DFT results

Q: What does GGA-PBEsol give for NiRhF6 (space group R-3) (+1.2% biaxial strain in the (0001) plane)?
A: The calculated bandgap is 0.00 eV.

Task: estimate the LAK result for CsGaH2 (space group Cmcm).
Answer: calculated bandgap 1.23 eV

Task: estimate the HSE06 result for Sc2TiAlN (space group P4/mmm).
Answer: calculated bandgap 0.00 eV

Q: What does HSEsol give for ordered In0.5Ga0.5P (space group Pmc2_1)?
A: The calculated bandgap is 1.74 eV.
Experimentally, In0.5Ga0.5P (phase not stated) has a band gap of 1.86 eV (lattice-matched to GaAs; varies with ordering).

Q: What does LDA give for BaSr2Mg2O5 (space group C2/m)?
A: The calculated bandgap is 2.92 eV.

Q: What does DD-RSH-CAM+SOC give for RhAsSe (space group P213)?
A: The calculated bandgap is 1.31 eV.

Task: estimate the LDA result for ordered Ge0.5Si0.5O2 (space group Cmmm) (-1% biaxial strain in the (001) plane).
Answer: calculated bandgap 3.26 eV

Task: estimate the HISS result for SC16 GaAs (space group Pa-3).
Answer: calculated bandgap 0.34 eV
Experimentally, GaAs (cubic, F-43m) has a band gap of 1.42 eV (direct).

Q: What does rSCAN give for ordered GeS0.25Se0.5Te0.25 (space group R3m)?
A: The calculated bandgap is 0.42 eV.

Task: estimate the r2SCAN0 result for Ti2Ge5C7 (space group R3m) (-1.2% biaxial strain in the (0001) plane).
Answer: calculated bandgap 2.06 eV

Q: What does B1WC give for ordered CaSe0.5Te0.5 (space group P4/mmm)?
A: The calculated bandgap is 2.63 eV.

Task: estimate the HSE06 result for Ba2SiAl (space group R3m).
Answer: calculated bandgap 0.00 eV

Task: estimate the optB86b-vdW result for ordered W0.5Mo0.5C (space group P-6).
Answer: calculated bandgap 0.00 eV
Experimentally, W0.5Mo0.5C (hexagonal, P-6m2) has a band gap of 0 eV (a metal, no gap).

Q: What does B1WC give for ordered Zr0.25Ti0.25Hf0.5O2 (space group Immm) (on the lattice of ZrTiGe2O8)?
A: The calculated bandgap is 4.41 eV.

Task: estimate the r²SCAN result for Ta2NbN3 (space group Cm).
Answer: calculated bandgap 0.00 eV

Q: What does CAM-B3LYP give for YIn2AlN4 (space group I-4) (on the lattice of ScIn2AlN4)?
A: The calculated bandgap is 5.47 eV.

Q: What does HSE06 give for Na2YAgBr6 (space group R3)?
A: The calculated bandgap is 4.57 eV.

Q: What does HSE06 give for cubic BP (-3% biaxial strain in the (110) plane, other dimensions held)?
A: The calculated bandgap is 1.61 eV.
Experiment gives unstrained BP (zinc blende, F-43m) a band gap of 2.0 eV.

Q: What does HSE12 give for Ga6AlP5As2 (space group R3m)?
A: The calculated bandgap is 2.28 eV.

Task: estimate the evGW@r2SCAN result for ordered Rb3Au2Br0.5Cl0.5 (space group I4/mmm).
Answer: calculated bandgap 2.54 eV

Q: What does HSE06 give for Hg5Zn2S7 (space group I-4m2)?
A: The calculated bandgap is 0.97 eV.

Q: What does HSEsol give for Zr2Ta2AgAu (space group P4mm)?
A: The calculated bandgap is 0.00 eV.

Task: estimate the HISS result for ScNbO4 (space group C2/m).
Answer: calculated bandgap 5.74 eV
Measurements on ScNbO4 (monoclinic wolframite-type, P2/c) find a band gap of 4.8 eV (powder, UV-vis diffuse reflectance).

Q: What does HSE06 give for RbAuSe (space group Cmcm)?
A: The calculated bandgap is 2.67 eV.

Task: estimate the HSE12s result for TiCuAg (space group I4mm).
Answer: calculated bandgap 0.00 eV

Q: What does HSEsol give for InGa4PBi4 (space group R3m) (on the lattice of InGa4PSb4)?
A: The calculated bandgap is 0.00 eV.

Q: What does HSE06 give for Cu2ZnIn2Se5 (space group Cm)?
A: The calculated bandgap is 0.75 eV.

Task: estimate the WC result for Sr2ZnSe2F2 (space group P-4m2) (on the lattice of Sr2ZnTe2F2).
Answer: calculated bandgap 1.28 eV

Task: estimate the GGA-PBEsol result for AlNb2C2 (space group Immm).
Answer: calculated bandgap 0.00 eV

Q: What does HSE06 give for CsAsSTe (space group R3m)?
A: The calculated bandgap is 1.47 eV.

Task: estimate the HISS result for TiCu2Al (space group F-43m) (on the lattice of TiCu2Ga).
Answer: calculated bandgap 0.00 eV

Q: What does DD-RSH-CAM give for Zn4SeS2Te (space group Cm) (+2.4% uniaxial strain along [100])?
A: The calculated bandgap is 1.98 eV.